First-principles data

Q: What does DFT-r2SCAN give for Cs4AgI3 (Cmmm, #65)?
A: The a-axis lattice constant is 10.99 Å, the cell parameter along the b axis is 15.51 Å, the unit-cell parameter c is 5.476 Å, the theoretical density is 3.631 g/cc, the mean nearest-neighbour distance is 3.866 Å and the minimum first-shell coordination distance d_min of Ag is 3.853 Å.

Task: estimate the DFT-PBEsol result for Hf2Mn3Fe (R-3m, #166) (under uniaxial strain of +2% in the [0001] direction).
Answer: a-axis lattice constant 4.791 Å, unit-cell parameter c 12.35 Å, theoretical density 11.72 g/cc, mean nearest-neighbour distance 2.550 Å, minimum first-shell coordination distance d_min of Mn 2.396 Å and longest Mn–neighbour distance in the first coordination sphere 2.479 Å

In experiments on unstrained ZrTe2 (CdI2 type, P-3m1), a = 3.94 Å. In experiments on unstrained ZrTe2 (P-3m1), the density is 6.38 g/cm³.
Task: estimate the r²SCAN+D3(BJ) result for 1T-ZrTe2 (P-3m1, #164) (under uniaxial strain of +4.5% in the [1-100] direction).
Answer: a-axis lattice constant 4.113 Å, unit-cell parameter c 6.640 Å, theoretical density 6.076 g/cc, mean nearest-neighbour distance 2.905 Å, minimum first-shell coordination distance d_min of Zr 2.905 Å and longest Zr–neighbour distance in the first coordination sphere 2.939 Å

As measured, V2B3 (Cmcm) has a = 3.06, b = 18.429, c = 2.984 Å (diffraction, on the paper's own axes).
Q: What does DFT-r2SCAN give for V2B3 (Cmcm)?
A: The a-axis lattice constant is 3.022 Å, the cell parameter along the b axis is 18.34 Å, the unit-cell parameter c is 2.970 Å, the theoretical density is 5.421 g/cc, the mean nearest-neighbour distance is 1.938 Å and the minimum first-shell coordination distance d_min of V is 2.202 Å.

Q: What does DFT-r2SCAN give for Ca2PdPtH8 (C2/m, #12)?
A: The a-axis lattice constant is 7.900 Å, the cell parameter along the b axis is 4.839 Å, the unit-cell parameter c is 7.769 Å, the theoretical density is 5.002 g/cc, the mean nearest-neighbour distance is 1.784 Å and the angle β between the conventional lattice vectors a and c is 119.4 deg.

In the lab, Ga2S3 (Cc) shows a = 11.121, b = 6.409, c = 7.012 Å (powder, synchrotron X-ray diffraction, on the paper's own axes). In the lab, unstrained Ga2S3 (Cc) shows a density of 3.7 g/cm³.
Q: What does DFT-HSE06 give for monoclinic Ga2S3 (Cc) (-0.5% uniaxial strain along [010])?
A: The a-axis lattice constant is 11.35 Å, the cell parameter along the b axis is 6.466 Å, the unit-cell parameter c is 7.080 Å, the theoretical density is 3.519 g/cc, the mean nearest-neighbour distance is 2.249 Å and the minimum first-shell coordination distance d_min of Ga is 2.203 Å.

In the lab, PtS2 (P-3m1) shows a = 3.54, c = 5.02 Å (CdI2 type (C6)) and a density of 7.66 g/cm³ (hexagonal, powder).
Q: What does r²SCAN+D3(BJ) give for 1T-PtS2 (P-3m1, #164)?
A: The a-axis lattice constant is 3.552 Å, the unit-cell parameter c is 5.089 Å, the theoretical density is 7.742 g/cc, the mean nearest-neighbour distance is 2.387 Å and the mean separation ⟨d⟩ between sulfur and its 3 closest neighbors is 2.387 Å.

In the lab, unstrained HfO2 (phase not stated) shows a density of 10.2 g/cm³.
Task: estimate the DFT-r2SCAN result for t-HfO2 ((001) biaxial strain, ε = -3.6%).
Answer: a-axis lattice constant 3.433 Å, unit-cell parameter c 5.274 Å, theoretical density 11.25 g/cc, mean nearest-neighbour distance 2.014 Å, minimum first-shell coordination distance d_min of O 2.014 Å and longest O–neighbour distance in the first coordination sphere 2.014 Å

Q: What does DFT-r2SCAN give for Cd2HgSe3 (Cc, #9) ((001) biaxial strain, ε = +0.75%)?
A: The a-axis lattice constant is 7.588 Å, the cell parameter along the b axis is 13.14 Å, the unit-cell parameter c is 7.497 Å, the theoretical density is 6.253 g/cc, the mean nearest-neighbour distance is 2.663 Å and the minimum first-shell coordination distance d_min of Hg is 2.682 Å.

As measured, TaMoN (P4/nmm) has a = 3.081, c = 7.8 Å (Z phase, filled θ-CuTi type).
Q: What does DFT-r2SCAN give for TaMoN (P4/nmm, #129)?
A: The a-axis lattice constant is 3.077 Å, the unit-cell parameter c is 7.816 Å, the theoretical density is 13.06 g/cc and the mean nearest-neighbour distance is 2.192 Å.

Task: estimate the r²SCAN+rVV10 result for Ge2S3 (R-3, #148).
Answer: a-axis lattice constant 6.089 Å, unit-cell parameter c 19.85 Å, theoretical density 3.774 g/cc, mean nearest-neighbour distance 2.402 Å, minimum first-shell coordination distance d_min of S 2.393 Å and longest S–neighbour distance in the first coordination sphere 2.440 Å

Q: What does DFT-r2SCAN give for GaAl2P3 (I-4m2, #119) ((001) biaxial strain, ε = +1%)?
A: The a-axis lattice constant is 3.905 Å, the unit-cell parameter c is 16.23 Å, the theoretical density is 2.908 g/cc, the mean nearest-neighbour distance is 2.374 Å, the minimum first-shell coordination distance d_min of Ga is 2.376 Å and the longest Ga–neighbour distance in the first coordination sphere is 2.376 Å.

In experiments on Ca3SnO (Pm-3m), a = 4.834 Å (antiperovskite).
Q: What does DFT-r2SCAN give for antiperovskite Ca3SnO?
A: The a-axis lattice constant is 4.818 Å, the theoretical density is 3.786 g/cc, the mean nearest-neighbour distance is 2.608 Å, the minimum first-shell coordination distance d_min of Sn is 3.407 Å and the longest Sn–neighbour distance in the first coordination sphere is 3.407 Å.

Experiment gives SbF3 (Ama2) a = 7.26, b = 7.46, c = 4.95 Å (diffraction, on the paper's own axes). Experiment gives SbF3 (Ama2) at ambient pressure a density of 4.385 g/cm³ (single crystal, directly measured density).
Task: estimate the HSE06+D3 result for SbF3 (Ama2, #40) (at 1 gigapascals).
Answer: a-axis lattice constant 7.054 Å, cell parameter along the b axis 7.295 Å, unit-cell parameter c 4.890 Å, theoretical density 4.719 g/cc, mean nearest-neighbour distance 1.976 Å and minimum first-shell coordination distance d_min of F 1.976 Å

Task: estimate the DFT-HSE06 result for Na2Cu2SeTe (P-6m2, #187).
Answer: a-axis lattice constant 4.299 Å, unit-cell parameter c 8.414 Å, theoretical density 4.681 g/cc and mean nearest-neighbour distance 2.718 Å

Task: estimate the DFT-r2SCAN result for AgIn2NiSb2 (F222).
Answer: a-axis lattice constant 5.592 Å, cell parameter along the b axis 9.345 Å, unit-cell parameter c 9.775 Å, theoretical density 8.319 g/cc, mean nearest-neighbour distance 2.865 Å and mean separation ⟨d⟩ between antimony and its 15 closest neighbors 3.313 Å

Q: What does DFT-PBEsol give for AgGaSTe (Cc)?
A: The a-axis lattice constant is 8.427 Å, the cell parameter along the b axis is 8.441 Å, the unit-cell parameter c is 6.903 Å, the theoretical density is 5.594 g/cc, the mean nearest-neighbour distance is 2.432 Å and the angle β between the conventional lattice vectors a and c is 125.4 deg.

Task: estimate the r²SCAN+D3(BJ) result for Sb4SSeTe4 (Cm, #8).
Answer: a-axis lattice constant 20.17 Å, cell parameter along the b axis 4.175 Å, unit-cell parameter c 7.235 Å, theoretical density 6.088 g/cc, mean nearest-neighbour distance 2.871 Å and angle β between the conventional lattice vectors a and c 97.05 deg

Task: estimate the DFT-r2SCAN result for BaPtCuZn (R3m, #160).
Answer: a-axis lattice constant 4.392 Å, theoretical density 8.312 g/cc and mean nearest-neighbour distance 2.683 Å

When MoO3 (P21/c) is measured, a = 7.425 Å (neutron powder diffraction, on the paper's own axes). When unstrained MoO3 (orthorhombic, Pnma) is measured, the density is 4.69 g/cm³.
Q: What does DFT-PBEsol give for β′-MoO3 ((001) biaxial strain, ε = +2%)?
A: The a-axis lattice constant is 7.402 Å, the cell parameter along the b axis is 7.801 Å, the unit-cell parameter c is 10.74 Å, the theoretical density is 4.252 g/cc, the mean nearest-neighbour distance is 1.763 Å and the minimum first-shell coordination distance d_min of Mo is 1.741 Å.

Q: What does DFT-r2SCAN give for YScGaN3 (P3m1, #156) (under uniaxial strain of +0.5% in the [1-100] direction)?
A: The a-axis lattice constant is 3.258 Å, the unit-cell parameter c is 7.749 Å, the theoretical density is 5.749 g/cc, the mean nearest-neighbour distance is 2.246 Å, the minimum first-shell coordination distance d_min of N is 2.192 Å and the longest N–neighbour distance in the first coordination sphere is 2.367 Å.

Task: estimate the DFT-r2SCAN result for TlInSeCl6 (I-4, #82) (under uniaxial strain of -2.4% in the [001] direction).
Answer: a-axis lattice constant 7.072 Å, unit-cell parameter c 9.676 Å, theoretical density 4.192 g/cc, mean nearest-neighbour distance 2.649 Å, minimum first-shell coordination distance d_min of Tl 3.477 Å and longest Tl–neighbour distance in the first coordination sphere 3.536 Å

Task: estimate the DFT-r2SCAN result for YAu2Ge2 (I4/mmm) (at 3 GPa).
Answer: a-axis lattice constant 4.285 Å, unit-cell parameter c 10.48 Å, theoretical density 10.84 g/cc, mean nearest-neighbour distance 2.629 Å, minimum first-shell coordination distance d_min of Ge 2.366 Å and longest Ge–neighbour distance in the first coordination sphere 2.579 Å

When Ca2Ta2O7 (pyrochlore, Fd-3m) at ambient pressure is measured, a = 10.42 Å.
Q: What does DFT-r2SCAN give for cubic pyrochlore Ca2Ta2O7 (at 2.5 gigapascals)?
A: The a-axis lattice constant is 10.38 Å, the theoretical density is 6.580 g/cc, the mean nearest-neighbour distance is 2.044 Å, the minimum first-shell coordination distance d_min of Ca is 2.247 Å, the longest Ca–neighbour distance in the first coordination sphere is 2.247 Å and the relative volume change is -1.476 %.

Task: estimate the DFT-HSE06 result for TiGeO4 (I-4m2, #119).
Answer: a-axis lattice constant 3.692 Å, unit-cell parameter c 9.614 Å, theoretical density 4.675 g/cc and mean nearest-neighbour distance 1.892 Å

Task: estimate the DFT-r2SCAN result for Rb2AuF (R-3m, #166).
Answer: a-axis lattice constant 4.285 Å, unit-cell parameter c 22.86 Å, theoretical density 5.302 g/cc and mean nearest-neighbour distance 3.016 Å

Task: estimate the DFT-r2SCAN result for Pb4CdSTe4 (R-3m) (at 2 GPa).
Answer: a-axis lattice constant 4.422 Å, unit-cell parameter c 53.97 Å, theoretical density 8.086 g/cc, mean nearest-neighbour distance 3.084 Å, minimum first-shell coordination distance d_min of S 2.992 Å and longest S–neighbour distance in the first coordination sphere 2.992 Å

When MnPt3 (Pm-3m) is measured, a = 3.89 Å (Cu3Au type, X-ray diffraction).
Task: estimate the DFT-r2SCAN result for L12 MnPt3 (Pm-3m).
Answer: a-axis lattice constant 3.909 Å, theoretical density 17.79 g/cc and mean nearest-neighbour distance 2.764 Å

Task: estimate the DFT-r2SCAN result for InGaAl2N4 (P-42m, #111) ((001) biaxial strain, ε = +2%).
Answer: a-axis lattice constant 4.649 Å, unit-cell parameter c 4.450 Å, theoretical density 5.084 g/cc, mean nearest-neighbour distance 1.956 Å, minimum first-shell coordination distance d_min of In 2.126 Å and longest In–neighbour distance in the first coordination sphere 2.126 Å

Task: estimate the DFT-r2SCAN result for TiZnBi (I4/mmm, #139).
Answer: a-axis lattice constant 4.209 Å, unit-cell parameter c 13.82 Å, theoretical density 8.745 g/cc and mean nearest-neighbour distance 2.836 Å

Task: estimate the DFT-r2SCAN result for AgPS (Pnma).
Answer: a-axis lattice constant 11.99 Å, cell parameter along the b axis 3.542 Å, unit-cell parameter c 5.876 Å, theoretical density 4.548 g/cc, mean nearest-neighbour distance 2.185 Å and minimum first-shell coordination distance d_min of P 2.073 Å

Task: estimate the DFT-r2SCAN result for CsRbNa2SeTe (P4mm).
Answer: a-axis lattice constant 5.078 Å, unit-cell parameter c 8.315 Å, theoretical density 3.647 g/cc, mean nearest-neighbour distance 3.253 Å, mean separation ⟨d⟩ between rubidium and its 9 closest neighbors 3.854 Å and mean separation ⟨d⟩ between cesium and its 9 closest neighbors 3.752 Å